Simulation summary

InSbTe3, Pb_Sb in a sheet, 25% Pb by DFT (PBE) (remark: doubtful) -> work function 4.85 eV
PbCO3 (lead carbonate), (010) thin film, about 8 Å thick by WC -> ionization potential 6.82 eV
ZnSiN2 (P3m1), Ag substituting for Zn, 25% Ag by DFT (PBEsol) (remark: doubtful) -> net spin moment of the cell 0.127 μB, largest spin moment on one atom 0.022 μB
1T-tantalum(IV) sulfide (P-3m1, no. 164), free-standing 2D crystal, 4 layers by PBE+D3(BJ) -> mean distance to the nearest neighbour 2.467 Å, height between the outermost atoms 20.48 Å, mean spacing of the layers 5.793 Å
Fe6AlAsN2 (I-42m), (100) surface, 7.8 Å film by DFT (PBE) -> surface energy 1.72 J/m²
Mg2GeSiO6 (R3, no. 146), V_Mg^0 (site 2 of 2), 40-atom cell by vdW-DF2 -> net spin moment of the cell 2 μB, largest spin moment on one atom 0.310 μB
Ge3Si3N8 (C2, no. 5), V_Si^0 (site 1 of 2), 28-atom cell by DFT (PBEsol) -> calculated widest gap near the Fermi level 2.168 eV, calculated gap between filled and empty levels 0.000 eV
InGaZnO4 (IGZO) (R3m, no. 160), (11-20) surface, 5.0 Å film by TPSS (remark: doubtful: the cells may differ in a second way, such as a distortion that only some of them made, so their differences needn't come from the stated change) -> calculated band gap 1.31 eV [lab value: bulk InGaZnO4 (R-3m): band gap = 3.5 eV (single crystal)]
WMoTe4 (P-6m2), neutral W vacancy, 24-atom cell, from the pure elements by MACE-MPA-0 (machine-learned potential) (remark: doubtful: it includes the strain energy of another functional's geometry) -> defect formation energy 1.50 eV
Pt3Au (Cmmm, no. 65), Ag_Pt (next to 2 Au and 10 Pt), 8.33% Ag by DFT (PBEsol) -> density of states within about 0.4 eV of the Fermi level 1.015 states/eV per atom
FeCo2, (0001) thin film, about 12 Å thick ({111} on the underlying cubic axes), with Ir for the outermost Co by DFT (PBEsol) -> net moment 1.21 μB per atom
CoCuAl (I4mm), (110) surface, 8.0 Å film by WC (remark: doubtful: it includes the strain energy of another functional's geometry) -> surface energy 2.19 J/m²
1T-titanium diselenide (P-3m1, no. 164), free-standing 2D crystal, 2 layers by DFT (PBE) -> work function 5.33 eV
Ca2AgGe (Amm2, no. 38), (0 1 0) surface, 3.9 Å film by DFT (PBEsol) -> density of states within about 0.2 eV of the Fermi level 0.633 states/eV per atom
In2NAs (P3m1, no. 156) by PBE+D3 -> density of states within about 0.4 eV of the Fermi level 0.179 states/eV per atom
NaGeTaO5 (C2/c, no. 15), V_Ta^0, 32-atom cell by DFT (PBEsol) -> mean outward shift of the defect site's first shell of neighbours -0.080 Å, largest shift of a host atom 0.655 Å
CdB4Sn (Pmmm), Li substituting for Cd, 1 in 4 by optB88-vdW (remark: doubtful: it includes the strain energy of another functional's geometry) -> substitution energy -1.76 eV
Na2Zn2S3 (P21/c), (010) surface, 3.5 Å film by PET-OMAD-S (machine-learned potential) -> surface energy 0.36 J/m²
KBe2BO3F2 (R32, no. 155), V_Be^0, 36-atom cell by HSE06@PBE (remark: doubtful) -> calculated widest gap near the Fermi level 4.082 eV [lab value: undoped KBe2BO3F2 (R32): optical gap = 8.45 eV (UV absorption edge)]
Mg3ZnTe4 (P-43m) by DFT (PBE) -> static permittivity 8.9
ScIn3O6 (R32, no. 155) by DFT (PBEsol) -> volume 12.5 Å³ per atom
MnTe (Fm-3m), (110) surface, 3.9 Å film by DFT (PBEsol) (remark: not the ground state) -> net moment 2.35 μB per atom
Cd4ZnSe5 (I-4m2, no. 119) by DFT (r2SCAN) -> lattice constant a 4.257 Å, lattice constant c 30.44 Å
BaPbSn2O6 (Amm2, no. 38), V_O^0 (2-fold site), 30-atom cell by rSCAN -> calculated widest gap near the Fermi level 0.791 eV, calculated gap between filled and empty levels 0.281 eV
SiO2 (silicon dioxide) (C2221, no. 20), (1 1 0) surface, 4.3 Å film by DFT (r2SCAN) -> ionization potential 8.76 eV [lab value: SiO2 (amorphous): ionisation energy = 9.4 eV]
Nb2WCN2 (P3m1, no. 156), (11-20) surface, 8.8 Å film by DFT (PBE) -> surface energy 3.02 J/m²
YTiSi (P4/nmm, no. 129) by DFT (PBE) -> net moment 0.04 μB per atom
In5GaAs6 (Amm2), neutral In vacancy (next to 6 As, 1 Ga and 1 In), 24-atom cell by DFT (PBEsol) -> density of states within about 0.4 eV of the Fermi level 0.349 states/eV per atom
As (arsenic) (Cmce, no. 64), free-standing 2D crystal, 2 layers by rev-vdW-DF2 -> electron affinity 4.32 eV
hexagonal-diamond germanium, (10-10) surface, 17.3 Å film, hydrogen-capped by DFT (PBEsol) -> calculated smallest direct gap 0.347 eV
Ge2N2O (Cmc21, no. 36), (0 1 0) surface, 5.8 Å film by DFT (PBEsol) -> electron affinity 4.92 eV
Si5Ge3 (P-43m, no. 215) by PET-OMAD-S (machine-learned potential) -> volume 20.9 Å³ per atom